Simulation summary

Task: estimate the OFR2 result for As2C2Nb3Ti [P3m1, No. 156] (remark: doubtful: it includes the strain energy of another functional's geometry).
Answer: heat of formation -0.86 eV atom⁻¹

Q: What does PBEsol give for the (101) tetragonal SiU3 surface (7.3 Å thick film)?
A: The work function Φ is 3.43 eV.

Task: estimate the sX-LDA result for K substituting for Sr in SrMg6Ag2 [P4/mmm] (1 in 4).
Answer: D(E) averaged from about 0.4 eV below to about 0.4 eV above E_F 0.369 states/eV per atom

Task: estimate the HSE06 result for Ba6Mg5Ag [Cmmm].
Answer: D(E) averaged from about 0.4 eV below to about 0.4 eV above E_F 0.815 states/eV per atom

Task: estimate the mTASK result for Bi4GeO10Si [Cm, No. 8].
Answer: conduction-band effective mass 0.47 m_0

Task: estimate the r2SCAN result for Ni3In [Pm-3m].
Answer: D(E) averaged from about 0.4 eV below to about 0.4 eV above E_F 0.743 states/eV per atom, DOS spin polarization near E_F -52.40 % and maximum local spin moment 0.340 Bohr magnetons

Q: What does r2SCAN give for a Ga substitutional on Ge (next to 4 Si) in Ge2Si7Sn3 [Cm, No. 8] (1/6 substitution)?
A: The cell parameter a is 13.49 Å, the lattice parameter b is 4.006 Å, the lattice constant c is 11.64 Å, the ⟨d⟩ from the doped site to its 4 NNs is 2.410 Å and the relative change in volume per atom is -0.063 %.

In experiments on Se2Zr (P-3m1), the electron affinity is 5.02 eV ((001) face, photoemission threshold minus known band gap).
Task: estimate the LDA result for a 2D sheet of Se2Zr [P-6m2, No. 187] (5 monolayers).
Answer: electron affinity χ 5.88 eV

In the lab, CsIO3 (R3m) shows a band gap of 4.2 eV (powder).
Q: What does GW (G0W0 from HSE06) give for CsIO3 [Pmn21, No. 31]?
A: The calculated band gap E_g is 5.44 eV.

Task: estimate the r²SCAN+rVV10 result for a neutral vacancy on the O sublattice (site 1 of 3) in BaMnO3 [R3m, No. 160] (30-atom host supercell).
Answer: net spin magnetization integrated over the cell 6 Bohr magnetons and maximum local spin moment 3.079 Bohr magnetons

Task: estimate the HISS result for the (100) surface of KMoPO5Cl [P4/nmm] (6.4 Å film).
Answer: net magnetization 0.11 μB/atom

Task: estimate the MGGAC result for a neutral vacancy on the Hf sublattice (site 2 of 2) in C5Cr2Hf2Nb [R3m, No. 160] (40-atom host supercell).
Answer: D(E) averaged from about 0.4 eV below to about 0.4 eV above E_F 0.321 states/eV per atom, DOS spin polarization near E_F 33.60 %, net spin magnetization integrated over the cell 15.92 Bohr magnetons and maximum local spin moment 2.400 Bohr magnetons